Computed values

In experiments on Al2Ge2O7 (C2/c), the volume is 11.39 Å³/atom (diffraction). With DFT (r2SCAN), we obtain for Al2Ge2O7 (space group P-31m) a volume of 12.3 Å³/atom.
With r2SCAN+rVV10, we obtain for the SrAg2Bi2(110) surface (space group P4/nmm) a surface energy of 0.66 J/m2.
With DFT (r2SCAN), we obtain for the FePt2Cu(111) surface (space group P4/mmm) a surface energy of 1.81 J/m2.
Calculations on a Zn interstitial defect in Cd4Te6O13Cl6 (space group P-1) with the study of a defect in DD-RSH-CAM (with r2SCAN+rVV10's lattice and size correction) yield a defect's donor level by DD-RSH-CAM, below the conduction-band bottom of 2.30 eV and a defect's deepest level by DD-RSH-CAM, from the nearer band edge of 2.30 eV.
Calculations on SrCa2CdO4 (space group R-3m) with DFT (r2SCAN) yield a volume of 14.3 Å³/atom.
Calculations on the SrPd2Pt3(20-21) surface (space group P6/mmm) with DFT (r2SCAN) yield a work function of 4.11 eV.
When Ca2MnAlO5 (Ima2) is measured, the volume is 11.87 Å³/atom (diffraction). With DFT (r2SCAN), we obtain for Ca2MnAlO5 (space group Ima2) a volume of 11.9 Å³/atom.
With derived from HSE06, and from the study of doping limits (r2SCAN+rVV10, against HSE06's band edges), we obtain for KMgP (space group P4/nmm) a span between the two doping limits of 2.92 eV.
Calculations on Er2CO (space group C2/c) with DFT (r2SCAN) yield a volume of 14.6 Å³/atom.
With DFT (r2SCAN), we obtain for zincblende MgSe (space group F-43m) a shear modulus of 18 GPa and a Young's modulus of 47 GPa.
With r2SCANh, we obtain for Bi12Sc11InO48 (space group C2) a calculated band gap of 2.42 eV.
Calculations on a neutral missing Te atom in Dy2PbTe (space group I4_1/amd) (Te-rich) with r2SCAN+rVV10 yield a defect formation energy of 4.60 eV.
Calculations on Y4Zr3O12 (space group P-1) with hybrid DFT (HSE06) yield a calculated least direct gap of 6.01 eV, a density of 5.45 g/cm³ and an energy above competing phases of -14 meV/atom.
With DFT (r2SCAN), we obtain for the Mg5Ag3(111) surface (space group I4/mcm) a surface energy of 0.93 J/m2.
With hybrid DFT (HSE06), we obtain for Tl3AsO4 (space group P63) a calculated band gap of 3.55 eV.
With r2SCAN+rVV10, we obtain for the (01-12) face of geikielite (MgTiO3) a surface energy of 1.54 J/m2.
Calculations on Ni3O(OH)4 (space group P-3m1) with r2SCAN+U+rVV10 yield a bulk modulus of 81 GPa.
With DFT (r2SCAN), we obtain for the Ca2Hg7(0001) surface (space group P-3m1) (remark: on (0001), C next to Hg, O to Ca) a barrier to splitting gaseous CO2 in r2SCAN of 1.778 eV, a barrier to splitting adsorbed CO2 in r2SCAN of 1.86 eV and a transition-state energy for splitting CO2 in r2SCAN of 1.78 eV.
With r2SCAN+rVV10, we obtain for C4O2N10 (space group P212121) a density of 1.92 g/cm³, an energy above competing phases of 818 meV/atom and a cohesive energy of 4.75 eV/atom.
With a search for hops corrected in HSE06 (with a learned potential, which alone relaxed some or all structures), we obtain for FeAlTiO5 (space group Cmc2_1) (ion: Li, by: interstitial, directions: 1) a migration barrier for interstitial Li along the easiest path, by HSE06 of 0.579 eV.
Calculations on NaAg3TiSe4 (space group P-43m) with hybrid DFT (HSE06) yield a calculated band gap of 2.23 eV.
With DFT (r2SCAN), we obtain for the (0001) surface of Mg6CdIn (space group P-6m2) a surface energy of 0.53 J/m2.
With DFT (r2SCAN), we obtain for Ta4ZnB (space group P4/nbm) an energy of formation of -0.25 eV/atom.
With DFT (r2SCAN), we obtain for rhombohedral Th2Fe7 (space group R-3m) a density of 9.86 g/cm³, an energy above competing phases of 35 meV/atom, a cohesive energy of 4.91 eV/atom and a states at Fermi level of 0.76 per eV per atom.
Calculations on WCo2B4 (space group Immm) with DFT (r2SCAN) yield an energy of formation of -0.29 eV/atom.
With a search for surface states (r2SCAN), we obtain for kesterite-type Ag2ZnGeS4 (face: (1 1 0)) a calculated part of the gap that surface states fill of 0.00 eV, a calculated reach of filled surface states into the gap of 0.00 eV and a calculated reach of empty surface states into the gap of 0.00 eV.
With DFT (r2SCAN), we obtain for SrPt2Zn4 (space group P4_2/mnm) a bulk modulus of 99 GPa.
Calculations on Hf2ZrB6 (space group P6/mmm) with DFT (r2SCAN) yield a volume of 10.0 Å³/atom.
With an NMR calculation (GIPAW in r2SCAN-L), we obtain for Sr3Ga2O6 (space group I4/mmm) (element: Ga) a largest span of ⁷¹Ga's shielding of 252 ppm.
Calculations on Cu2InS3 (space group Fdd2) with hybrid DFT (HSE06) yield a net moment of 0.00 μB/atom.
Calculations on ordered BiAl2Se3.875S0.125 (space group P1) with HSEsol yield a calculated band gap of 2.98 eV.
Calculations on AlGeTe (space group R-3m) with r2SCAN+rVV10 yield a density of 4.47 g/cm³, an energy above competing phases of -36 meV/atom and a cohesive energy of 3.76 eV/atom.